Task: estimate the PBE0@PBE result for rhombohedral Bi1 K1 S2(112̄0) surface (R3̄m) (10.2 Å film).
Answer: CBM depth below vacuum 2.64 eV

Task: estimate the DFT (LDA) result for the (101̄0) face of cinnabar (HgS) (P3₂21) (11.9 Å film).
Answer: CBM depth below vacuum 4.72 eV

Task: estimate the DFT (LDA) result for wolframite-type ScTaO₄(001) surface (7.6 Å film).
Answer: CBM depth below vacuum 3.88 eV

Task: estimate the DFT (PBEsol) result for the (11-20) surface of BaHfN2 (R3m) (5.5 Å film).
Answer: CBM depth below vacuum 2.60 eV

Q: What does r2SCAN+rVV10 give for the (110) surface of galena (PbS) (Fm-3m) (10.4 Å film)?
A: The CBM depth below vacuum is 4.26 eV.
As measured, PbS (Fm-3m) has an electron affinity of 4.6 eV (300 K).

Task: estimate the optB88-vdW result for a neutral Te vacancy (site 4 of 6) in a sheet of Bi3 Sb1 Te6 (20-atom cell).
Answer: CBM depth below vacuum 4.56 eV

Q: What does rVV10 give for a 2D slab of monoclinic Ge1 Sb4 Se4 Sn1 Te4 (Cm) (1 layer) (remark: doubtful)?
A: The CBM depth below vacuum is 4.94 eV.

Task: estimate the HSE06@PBE result for Se1 Zn1(110) surface (8.0 Å film).
Answer: CBM depth below vacuum 3.46 eV
When it is measured, the electron affinity is 4.12 eV ((110) face, photoemission ionisation energy minus band gap).

Q: What does HSE06@PBE give for As1 Ga1(110) surface (4.0 Å film)?
A: The CBM depth below vacuum is 3.42 eV.
Experimentally, it has an electron affinity of 4.07 eV (single crystal, (110) face, photoelectric threshold minus gap).

Task: estimate the r2SCAN+rVV10 result for a 2D slab of trigonal Ge2 Sc2 Se5 (P3̄m1) (1 layer).
Answer: CBM depth below vacuum 4.93 eV

Task: estimate the r2SCAN+D3(BJ)-ATM result for a 2D slab of monoclinic As2 Te3 (C2/m) (3 layers).
Answer: CBM depth below vacuum 4.23 eV

Q: What does HSE06@PBE give for tetragonal Ga1 Li1 S2(110) surface (I4̄2d) (6.0 Å film)?
A: The CBM depth below vacuum is 3.15 eV.

Q: What does DFT (PBEsol) give for the (110) surface of Cs2SiF6 (Fm-3m) (6.3 Å film)?
A: The CBM depth below vacuum is 1.22 eV.

Task: estimate the HSE06@PBE result for the (001) surface of NaLuO2 (I41/amd) (10.1 Å film).
Answer: CBM depth below vacuum 1.28 eV

Task: estimate the WC result for monoclinic Sb4 Se1 Te5(010) surface (C2/m) (4.2 Å film).
Answer: CBM depth below vacuum 3.70 eV

Task: estimate the revTPSS result for a 2D slab of monoclinic Ga4 S1 Se3 (Cm) (1 layer) (remark: doubtful).
Answer: CBM depth below vacuum 3.65 eV

Task: estimate the PBE+D3(BJ) result for a 2D slab of hexagonal GaTe (P6₃/mmc) (4 layers).
Answer: CBM depth below vacuum 4.22 eV

Q: What does DFT (r2SCAN) give for rhombohedral Al1 Ga4 P5(112̄0) surface (R3m) (7.7 Å film)?
A: The CBM depth below vacuum is 4.14 eV.

Task: estimate the HSE06@PBE result for chalcopyrite LiGaSe₂(110) surface (4.2 Å film).
Answer: CBM depth below vacuum 3.15 eV

Q: What does SCAN give for orthorhombic Ge1 Si5(100) surface (Imm2) (5.8 Å film, hydrogen-capped)?
A: The CBM depth below vacuum is 3.31 eV.

Task: estimate the DFT (PBEsol) result for monoclinic N2 Sc1 Y1(010) surface (C2/m) (6.6 Å film).
Answer: CBM depth below vacuum 2.17 eV

Task: estimate the LAK result for tetragonal gamma-LiAlO₂(001) surface (9.4 Å film).
Answer: CBM depth below vacuum 2.28 eV

Task: estimate the DFT (r2SCAN) result for rhombohedral Li2 O6 Sb1 Ta1(112̄0) surface (R3̄) (5.2 Å film).
Answer: CBM depth below vacuum 3.59 eV

Q: What does hybrid DFT (HSE06) give for a (110) surface slab of In1 Sb1 (about 9 Å thick)?
A: The CBM depth below vacuum is 3.65 eV.